Q: What does r2SCAN give for a film, in (0001) orientation, of Ge₃N₄ (about 8 Å thick, with Sb for the outermost N)?
A: The valence band maximum below the vacuum level is 5.4 eV.

Task: estimate the PBE result for a 2D form of BiScInSbTe₆.
Answer: valence band maximum below the vacuum level 5.2 eV

Q: What does PBEsol give for the (10-10) surface of InAlS3 (P63/mmc) (10.2 Å film)?
A: The valence band maximum below the vacuum level is 5.6 eV.

Q: What does PBEsol give for the (11-20) surface of Ga3AsSb2 (P3m1) (8.5 Å film)?
A: The valence band maximum below the vacuum level is 4.7 eV.

Q: What does HSE06 give for the (112̄0) surface plane of KSn₂AsBr₂ (P6̄m2) (6.3 Å film)?
A: The valence band maximum below the vacuum level is 4.7 eV.

Task: estimate the PBEsol result for the (001) surface plane of orthorhombic Ca₃NAs (10.0 Å film).
Answer: valence band maximum below the vacuum level 2.1 eV

Q: What does LDA give for the (100) surface plane of ordered Cd₀.₂Zn₀.₈Se (I4̄m2) (8.2 Å film)?
A: The valence band maximum below the vacuum level is 5.8 eV.

Q: What does PBE give for the (001) surface plane of TiGeO₄ (P4̄2₁m) (17.6 Å film)?
A: The valence band maximum below the vacuum level is 5.7 eV.

Q: What does PBEsol give for a film, in (110) orientation, of GaBi (about 9 Å thick, with Sb for the outermost Bi)?
A: The valence band maximum below the vacuum level is 4.4 eV.

Task: estimate the PBEsol result for the (100) surface plane of ScIn₃Te₄ (I4̄2m) (8.3 Å film).
Answer: valence band maximum below the vacuum level 5.0 eV

Task: estimate the HSE06 result for a sheet of PbSnO2 (P4mm) (3 layers) (remark: doubtful).
Answer: valence band maximum below the vacuum level 6.0 eV

Q: What does PBEsol give for the (100) surface plane of Si₂CGe (Pmn2₁) (10.1 Å film)?
A: The valence band maximum below the vacuum level is 4.9 eV.

Q: What does RPBE give for a film, in (001) orientation, of KO₄Cl (about 7 Å thick, with Se for the outermost O)?
A: The valence band maximum below the vacuum level is 5.7 eV.

Task: estimate the LDA result for the (100) surface plane of β-NaFeO2-type ZnGeN₂ (5.4 Å film).
Answer: valence band maximum below the vacuum level 5.9 eV

Task: estimate the LDA result for a sheet of 1T-HfSe2 (P-3m1) (4 layers).
Answer: valence band maximum below the vacuum level 5.5 eV

Q: What does HSE06 give for the (100) surface plane of ordered Hf₀.₅Ti₀.₅O₂ (Pmn2₁) (3.9 Å film)?
A: The valence band maximum below the vacuum level is 8.7 eV.

Task: estimate the HSE06@PBE result for the (110) surface plane of 3C-SiC (F4̄3m) (7.7 Å film, hydrogen-capped).
Answer: valence band maximum below the vacuum level 5.7 eV

Task: estimate the LAK result for the (101) surface plane of TlGaTe₂ (I4/mcm) (10.5 Å film).
Answer: valence band maximum below the vacuum level 4.8 eV

Q: What does HSE06@PBE give for the (010) surface plane of ordered In₀.₂₅Al₀.₇₅As (Cm) (4.1 Å film)?
A: The valence band maximum below the vacuum level is 5.9 eV.

Task: estimate the PBEsol result for a film, in (110) orientation, of ZnSe (about 8 Å thick).
Answer: valence band maximum below the vacuum level 5.7 eV

Task: estimate the LDA result for the (112̄0) surface plane of Al₂NP (P3m1) (6.9 Å film).
Answer: valence band maximum below the vacuum level 5.3 eV

Task: estimate the LDA result for a 2D form of ordered In₀.₇₅Ga₀.₂₅Te₀.₅Se₀.₅ (Cm) (1 layer) (remark: doubtful).
Answer: valence band maximum below the vacuum level 5.6 eV

Task: estimate the r2SCAN+rVV10 result for a 2D form of ordered In₀.₅Ga₀.₅S (R3m) (3 layers) (remark: doubtful).
Answer: valence band maximum below the vacuum level 5.6 eV

Q: What does r2SCAN+D3(BJ) give for a sheet of Mo2S3Se (Pm) (4 layers) (remark: doubtful)?
A: The valence band maximum below the vacuum level is 5.9 eV.

Task: estimate the rev-vdW-DF2 result for a sheet of Zr2SSe3 (Cm) (2 layers) (remark: doubtful).
Answer: valence band maximum below the vacuum level 5.8 eV

Task: estimate the PBE result for the (001) surface plane of ZnWO₄ (P2/c) (10.0 Å film).
Answer: valence band maximum below the vacuum level 7.7 eV

Task: estimate the PBEsol result for the (101̄0) surface plane of wurtzite BeO (P6₃mc) (9.3 Å film).
Answer: valence band maximum below the vacuum level 7.1 eV

Task: estimate the r2SCAN result for the (001) surface plane of LiCu₂F₅ (Cmcm) (9.7 Å film).
Answer: valence band maximum below the vacuum level 7.8 eV

Q: What does PBEsol give for the (11-20) surface of GaAlSb2 (R3m) (13.0 Å film)?
A: The valence band maximum below the vacuum level is 4.7 eV.

Task: estimate the PBEsol result for the (11-20) surface of Sn2CGe (R3m) (7.8 Å film).
Answer: valence band maximum below the vacuum level 4.3 eV

Q: What does LDA+U give for the (101̄0) surface plane of ZnO (11.2 Å film)?
A: The valence band maximum below the vacuum level is 6.6 eV.
In experiments on the (10-10) surface of ZnO (P63mc), the ionisation energy is 7.82 eV ((10-10) face).

Q: What does r2SCAN give for a (10-10) film of InSb (about 12 Å thick, with Bi for the outermost Sb)?
A: The valence band maximum below the vacuum level is 4.3 eV.